First-principles data

Task: estimate the GGA-PBEsol result for a neutral Na vacancy in NaMnO2 (P-1) (relative to the pure elements, supercell of 24 atoms).
Answer: E_form 1.6 eV

Q: What does rev-vdW-DF2 give for the (11-20) surface of TaNbN (P3m1) (7.7 Å film)?
A: The workfunction is 3.9 eV.

Task: estimate the RPBE+D3 result for a 2D form of InGaS2 (P63mc) (1-layer slab) (remark: doubtful).
Answer: EA 4.4 eV

Q: What does B3LYP give for LiI (P63mc)?
A: The calculated maximum gap around the Fermi energy is 5.850 eV and the calculated occupied-unoccupied gap is 5.850 eV.
In experiments on LiI (P63mc), the optical gap is 6.12 eV (film, exciton spectrum).

Q: What does r²SCAN give for the Sc2GaN3(1 0 0) surface (Cmc21) (film 16.1 angstroms in thickness)?
A: The ionization potential is 3.0 eV.

Task: estimate the r2SCAN+SOC result for Zr substituting for Hf in Hf2Au (I4/mmm) (under -0.75% of biaxial strain in the (001) plane, 1 in 18).
Answer: density of states within about 0.4 eV of the Fermi energy 0.416 states/eV per atom

Task: estimate the LDA result for the (001) surface of HfGeO4 (I41/a) (10.4 Å film).
Answer: EA 4.1 eV

Q: What does GGA-PBE give for a substitutional Sn impurity at the Ga site in GaBP2 (P-4m2) (1 out of 8)?
A: The substitutional energy is 2.1 eV.

Task: estimate the PBE+D3(BJ) result for a 2D form of Hf2TiSnS8 (Pm) (1-layer slab).
Answer: ionization potential 6.4 eV

Task: estimate the GGA-PBE result for the brookite TiO2(0 1 0) surface (Pbca) (film 9.3 angstroms in thickness).
Answer: EA 5.2 eV
When TiO2 (rutile, P42/mnm) is measured, the electron affinity is 3.9 eV (approximate).

Q: What does PET-OMat-S (machine-learned potential) give for SnGeS2Se2 (P2/m) (remark: doubtful: it includes the strain energy of another functional's geometry)?
A: The E_form is -0.2 eV atom⁻¹.

Task: estimate the GGA-PBEsol result for the NbReSi4(1 0 0) surface (C2/m) (film 15.8 angstroms in thickness) (remark: doubtful: it includes the strain energy of another functional's geometry).
Answer: specific surface energy 2.4 J m⁻²

Q: What does LDA give for a neutral P-on-As antisite defect in Ga2Al2P3As (Amm2) (relative to the pure elements, supercell of 32 atoms) (remark: doubtful: it includes the strain energy of another functional's geometry)?
A: The E_form is -0.2 eV.

Q: What does GGA-PBE give for a (11-20) surface slab of LuLa (≈11-Å-thick layer)?
A: The workfunction is 2.9 eV.

Q: What does GGA-PBE give for the Sc3Cd(0001) surface (P63/mmc) (film 15.6 angstroms in thickness)?
A: The specific surface energy is 1.2 J m⁻².

Q: What does PBE+D3(BJ) give for a neutral Te vacancy (site 1 of 6) in BiSb3Te6 (Cm) (30-atom cell, from the pure elements)?
A: The E_form is 1.6 eV.

Q: What does PBE+D3 give for orthorhombic BaI2 (Pnma) (remark: doubtful: it includes the strain energy of another functional's geometry)?
A: The E_form is -2.1 eV atom⁻¹.
In experiments on it, the formation enthalpy is -602.9 kJ/mol (298 K).

Q: What does r2SCAN+rVV10 give for a 2D form of 3R-WS2 (2-layer stack) (remark: doubtful)?
A: The EA is 3.9 eV.

Q: What does LDA give for a substitutional W impurity at the Mo site (site 1 of 2) in MoN (P63/mmc) (1 out of 16)?
A: The unit-cell parameter a is 2.817 Å, the cell length c is 11.25 Å, the mean distance between the dopant and its 6 nearest neighbours is 2.107 Å and the ΔV/V (per-atom volumes) is 0.144 %.

Task: estimate the PBE+D3(BJ) result for WTaS3Se (Pm).
Answer: unit-cell parameter a 5.652 Å, lattice constant b 3.263 Å, cell length c 12.21 Å, mass density 7.964 g/cm3, average nearest-neighbour interatomic distance 2.443 Å and conventional-cell β 90.12 deg

Task: estimate the PET-OMat-S+D3(BJ) (machine-learned potential) result for Cd4HgTe3Se2 (Imm2).
Answer: isotropic aggregate VS 1.420 km/s and ΘD (elastic) 149.6 K

Q: What does LDA give for CoAgSb2 (P-3m1)?
A: The unit-cell parameter a is 4.020 Å, the cell length c is 5.422 Å, the mass density is 8.980 g/cm3, the average nearest-neighbour interatomic distance is 2.596 Å and the minimum atomic pair distance r_min is 2.557 Å.

Q: What does GGA-PBEsol give for the MgCdZnO3(11-20) surface (P3m1) (film 6.2 angstroms in thickness)?
A: The calculated energy gap is 1.0 eV.

Task: estimate the MACE-MPA-0+D3(BJ) (machine-learned potential) result for the (11-20) surface of YScInN3 (P3m1) (8.3 Å film).
Answer: specific surface energy 2.3 J m⁻²

Q: What does PW91 give for a substitutional Li impurity at the Zn site (site 4 of 8) in Zn8S7Se (P3m1) (x_Li = 12.5%) (remark: doubtful)?
A: The total magnetic moment per cell is 0.132 μ_B and the maximum spin magnetic moment on a single atom is 0.071 μ_B.

Q: What does GGA-PBEsol give for the RbKCl2(11-20) surface (R-3m) (film 4.5 angstroms in thickness)?
A: The calculated energy gap is 4.6 eV.

Task: estimate the GGA-PBEsol result for SnSiO4 (Cmmm).
Answer: calculated energy gap 2.1 eV

Q: What does r2SCAN+rVV10 give for SnHfO3 (R-3)?
A: The calculated energy gap is 2.4 eV.

Q: What does LDA give for the β-Si3N4(0001) surface (film 4.4 angstroms in thickness)?
A: The calculated energy gap is 1.2 eV.
When bulk Si3N4 (amorphous) is measured, the band gap is 5.0 eV (298 K).

Q: What does GGA-PBE give for Ba2HfTaO6 (P4/mmm)?
A: The density of states within about 0.4 eV of the Fermi energy is 0.195 states/eV per atom.

Task: estimate the PET-MAD-S 1.6 (machine-learned potential) result for a neutral Al-on-Ti antisite defect in Ti2GaAl (Pmmm) (relative to the pure elements, supercell of 32 atoms).
Answer: E_form 0.4 eV

Q: What does HSE give for a neutral Sn vacancy in a sheet of SnSe2 (supercell of 36 atoms)?
A: The ionization potential is 6.1 eV.